Computed values

We ran PBEsol+D3(BJ) on BeZn3S4 [P3m1] and found that its E_form is -0.9 eV atom⁻¹. When SbGaN2 [P-4m2] is calculated with WC, the average volume per atom is 15 Å3/atom. We ran PBEsol on CuBiF4 [Cmmm] and found that its average volume per atom is 15 Å3/atom. When CdPdAl2 [Fm-3m] is calculated with r2SCAN, the average volume per atom is 16 Å3/atom. When CdZnO2 [P4/mmm] is calculated with MACE-MPA-0 (machine-learned potential), the average volume per atom is 12 Å3/atom. When PbNbO3 [Pm-3m] (-2.4% biaxial strain in the (001) plane) is calculated with PET-OMAD-S (machine-learned potential), the E_strained − E_unstrained is 18.67 meV atom⁻¹ and the mean in-plane stress σ_∥ (positive = tensile) is -9.998 GPa. We ran r2SCAN on Sr3HfTi2O9 [P4/mmm] (P = 2.5 GPa) and found that its conduction-band effective mass is 0.66 m₀. When BaTiO3 [Amm2] (+2.4% biaxial strain in the (100) plane) is calculated with rigid-ion Morse (force field) (remark: doubtful), the lowest ω_opt(Γ) (< 0 if imaginary) is 184.1 cm^-1. When MgZnO2 [P-6m2] (under biaxial strain of -2.25% in the (10-10) plane) is calculated with SevenNet-l3i5+D3(BJ) (machine-learned potential), the E_strained − E_unstrained is 5.553 meV atom⁻¹ and the mean in-plane stress σ_∥ (positive = tensile) is -3.531 GPa. We ran PET-OMat-S+D3(BJ) (machine-learned potential) on GeSi7C8 [R3m] (-1% uniaxial strain along [0001]) and found that its E_strained − E_unstrained is 1.844 meV atom⁻¹ and its uniaxial stress (+ tensile, − compressive) is -5.497 GPa. We ran PBEsol on CsAlSiO4 [Pnc2] and found that its harmonic average of the effective mass of holes over crystal directions is 4.797 m₀ and its E − E(Pna21 ordering) is 86.88 meV atom⁻¹. When LaScO3 [P21/m] is calculated with PW91, the conduction-band effective mass is 0.80 m₀. When Cd4SSeTe2 [Pm] (P = 2 GPa) is calculated with PBE, the computed electronic band gap is 0.4 eV. We ran PBE on Sr2ZrHfO6 [P4/mmm] (lattice fixed to that of Sr2ZrTiO6) and found that its conduction-band effective mass is 0.49 m₀. As measured, unstrained BiB3O6 (C2) has a highest zone-centre phonon of 1484 cm⁻¹ (single crystal, 300 K, polarized infrared reflectivity). When α-BiB3O6 [C2] (-2.4% uniaxial strain along [001]) is calculated with PBEsol (remark: without LO-TO splitting), the highest phonon wavenumber at q = 0 (without LO–TO splitting) is 1459 cm^-1. As measured, NaCuO (I4/mmm) has a volume of 15.27 Å³/atom (diffraction). We ran MACE-MPA-0 (machine-learned potential) on NaCuO [I4/mmm] and found that its average volume per atom is 16 Å3/atom. Experiment gives unstrained PbTiO3 (tetragonal, P4mm) a highest zone-centre phonon of 794 cm⁻¹ (single crystal, A1(LO3) mode, Raman). When PbTiO3 [Amm2] (under biaxial strain of +1.5% in the (001) plane) is calculated with SevenNet-l3i5 (machine-learned potential) (remark: without LO-TO splitting), the highest phonon wavenumber at q = 0 (without LO–TO splitting) is 573 cm^-1. We ran optB88-vdW on Al2AsSb [R3m] (-2% uniaxial strain along [11-20]) and found that its computed lowest direct band-gap energy E_dir is 0.378 eV. We ran PBE on In5AlP6 [P-4m2] and found that its computed electronic band gap is 0.8 eV. We ran MACE-MPA-0+D3(BJ) (machine-learned potential) on Ce2SnO6 [P-3m1] and found that its lowest ω_opt(Γ) (< 0 if imaginary) is 100.3 cm^-1. When AlBN2 [P-4m2] (under biaxial strain of -2.4% in the (001) plane) is calculated with LDA (VWN), the computed electronic band gap is 3.0 eV. We ran PBE on Pb2ZrTiO6 [Pmm2] (under biaxial strain of -1.5% in the (100) plane) and found that its computed electronic band gap is 2.5 eV. We ran r2SCAN on NbMoCSi [Pmn2_1] and found that its mass per unit volume is 7.201 g/cm3 and its ⟨d_NN⟩ is 2.284 Å. Experiment gives unstrained SrCo2P2 (I4/mmm) a volume of 16.71 Å³/atom (diffraction). When SrCo2P2 [I4/mmm] (+0.8% [001] uniaxial strain) is calculated with CHGNet 0.3.0 (machine-learned potential), the average volume per atom is 17 Å3/atom. When Co3Pd3In2Sn2 [Pmm2] is calculated with revPBE, the density of electronic states g(E) within roughly 0.2 eV on either side of the Fermi level is 0.866 states/eV per atom, the DOS spin polarization near E_F is -36.91 % and the maximum local spin moment is 1.262 μ_B. In experiments on unstrained HfO2 (monoclinic, P21/c), the band gap is 6.0 eV (approximate). We ran PBEsol on HfO2 [P4_2/nmc] (+1.6% [100] uniaxial strain) and found that its computed electronic band gap is 4.5 eV. When MnSe [R-3m] (under biaxial strain of -2% in the (0001) plane) is calculated with HSE06, the net spin moment is 0.0 μB/atom. When K2MgCrF6 [I4/mmm] (at 5 GPa) is calculated with B3LYP, the net spin moment is 0.4 μB/atom. When HfZr [P-6m2] (P = 4.5 GPa) is calculated with PBE, the dilatation ΔV/V is -4.078 %. When GaVS4 [Cmmm] (P = 2.5 GPa) is calculated with PBEsol (remark: doubtful), the shortest bond length from Ga to its first coordination sphere is 2.332 Å. When CuFeCl4 [Cmmm] is calculated with PET-OMat-S (machine-learned potential), the E_form is -0.8 eV atom⁻¹. We ran GFN1-xTB (tight binding) on Ga3AlN4 [Cm] (+1.5% [001] uniaxial strain) and found that its average volume per atom is 13 Å3/atom.